Within WC, SrPtO3 (Cmcm) (remark: doubtful: it includes the strain energy of another functional's geometry) is found to have a formation enthalpy of -1.6 eV/atom.
Within HSE06 hybrid DFT, TiC (titanium monocarbide) (P-6m2, hexagonal) is found to have a lowest ω_opt(Γ) (< 0 if imaginary) of -176.0 cm-1.
Within GGA-PBEsol, CoRh3Si8 (Pm-3m) (remark: doubtful) is found to have a formation energy referenced to the Fm-3m phases of CoSi2 and RhSi2 of -1.506 meV per atom.
Ba2InO3F (P4/nmm) (-1% biaxial strain in the (001) plane) was studied in r2SCAN meta-GGA, where its static k value equals 19.
Within SCAN+rVV10, VMn2Al (Fm-3m, cubic) (remark: doubtful) is found to have a V/N of 14 A^3/atom.
Within GGA-PBEsol, MoRu2Ag (P4/mmm, tetragonal) is found to have a lowest ω_opt(Γ) (< 0 if imaginary) of 104.7 cm-1.
Cd2Zn2S3Se (P3m1, trigonal) was studied in GGA-PBEsol, where its bulk modulus B equals 64 GPa.
Within r2SCAN meta-GGA, ZnCd5S4Se2 (Cm, monoclinic) is found to have a crystal density of 4.965 g/cc, an average nearest-neighbor distance of 2.503 Å, a lattice constant a of 15.39 Å, a lattice constant b of 4.140 Å, a unit-cell parameter c of 9.944 Å and an angle β between the conventional lattice vectors a and c of 105.3 degrees.
Within r2SCAN meta-GGA, Mg3Cd2O5 (I4/mmm, tetragonal) (in the Mg3Zn2O5 lattice) is found to have a computed E_gap of 1.7 eV.
Ta2Nb2C3 (R3m) was studied in PET-MAD-S 1.6 (machine-learned potential), where its modulus of rigidity (Hill average) equals 125.0 GPa, its isotropic Young's modulus in the Voigt–Reuss–Hill (VRH) scheme equals 320.1 GPa, its C11 equals 430.8 GPa, its C12 equals 144.2 GPa, its C13 equals 150.5 GPa and its C33 equals 433.2 GPa.
CsNdS2 (P6_3/mmc, hexagonal) (+1.5% (0001) biaxial strain) was studied in HSE06 hybrid DFT, where its V/N equals 32 A^3/atom.
Rb2NbMnF6 (Fm-3m, cubic) was studied in SCAN+rVV10, where its computed E_gap equals 1.1 eV.
Within HSE06 hybrid DFT, TaWV2Ge2 (P4mm, tetragonal) is found to have a computed E_gap of 0.0 eV.
Within HSE06 hybrid DFT, SrSnS2 (Cm) (on the lattice of SrSnSe2) is found to have a computed direct gap E_g,dir of 1.380 eV.
Within MACE-MPA-0 (machine-learned potential), Li2BeSnS4 (I-4, tetragonal) is found to have a modulus of rigidity (Hill average) of 22.31 GPa, an isotropic Young's modulus in the Voigt–Reuss–Hill (VRH) scheme of 57.13 GPa, a C11 of 61.91 GPa, a C12 of 28.06 GPa, a C13 of 37.82 GPa and a C33 of 59.49 GPa.
RbNaCu2Se2 (P-3m1, trigonal) was studied in PET-OMat-S (machine-learned potential), where its V/N equals 24 A^3/atom.
Ti4InC2As (P-6m2) was studied in r2SCAN-L, where its formation enthalpy equals -0.9 eV/atom.
Within AK13, In7P5As2 (R3m, rhombohedral) is found to have an electron effective mass m* of 0.11 m_e.
Within GGA-PBEsol, NaLi2Sb (Fm-3m) is found to have a direction-averaged optical dielectric constant of 9.069, an isotropically averaged refractive index n(λ → ∞) of 3.012 and a n_e − n_o of 0.000.
Pb4Se3S (Cm, monoclinic) was studied in PET-OMat-S (machine-learned potential) (remark: without LO-TO splitting), where its highest optical phonon frequency at Γ equals 240 cm-1.
Within HSE06 hybrid DFT, ScAlN2 (P4/nmm) (at 1.5 GPa) is found to have a lattice constant a of 3.067 Å, a unit-cell parameter c of 8.409 Å, a crystal density of 4.196 g/cc, an average nearest-neighbor distance of 2.001 Å, a minimum distance from Al to its nearest neighbors of 1.918 Å and a longest center-to-vertex distance in the Al coordination polyhedron of 2.169 Å.
Within optB88-vdW, Al3BN2P2 (P-4m2, tetragonal) is found to have a V/N of 13 A^3/atom.
Within GGA-PBEsol, NbW3Si8 (Pmmm, orthorhombic) (remark: without LO-TO splitting) is found to have a highest optical phonon frequency at Γ of 438 cm-1.
Within GGA-PBEsol, AgZnPO4 (silver zinc phosphate) (I-4, tetragonal) (+1.6% (001) biaxial strain) (remark: without LO-TO splitting) is found to have a highest optical phonon frequency at Γ of 987 cm-1.
Experiment gives FePt (P4/mmm) an ordered moment of 2.8 μB (for Fe, by neutron diffraction, on a bulk sample). Within HSE06 hybrid DFT, L10 iron platinum (3 GPa) is found to have a density of states within about 0.2 eV of the Fermi energy of 0.408 states/eV per atom, a spin polarisation of the electronic states near the Fermi level of -47.87 % and a largest atomic spin magnetic moment of 3.482 μ_B.
BaZn2Al (R-3m, rhombohedral) was studied in GGA-PBEsol, where its C13 equals 21.13 GPa, its C33 equals 70.77 GPa, its C44 equals 15.47 GPa, its direction-averaged Drude plasma frequency equals 4.892 eV, its in-plane Drude plasma frequency equals 5.412 eV and its free-carrier plasma energy in the c direction equals 3.633 eV.
ScTiCu (P4/nmm, tetragonal) was studied in r2SCAN meta-GGA, where its room-temperature resistivity equals 68 μΩ-cm.
HfPb2GeO8 (Cmmm, orthorhombic) was studied in HSE06 hybrid DFT, where its computed direct gap E_g,dir equals 1.950 eV.
ZrTiPbO2 (Cmcm) was studied in BEEF-vdW, where its net spin moment equals 0.2 μB per atom.
Within GGA-PBEsol, Li4NBr (R-3m, rhombohedral) is found to have an isotropically averaged refractive index n(λ → ∞) of 2.109.
Within GGA-PBEsol, PtFe2 (Fm-3m, cubic) is found to have a V/N of 16 A^3/atom.
Within rev-vdW-DF2, Ga2TeSe (R3m, rhombohedral) (-1.5% (0001) biaxial strain) is found to have a V/N of 27 A^3/atom.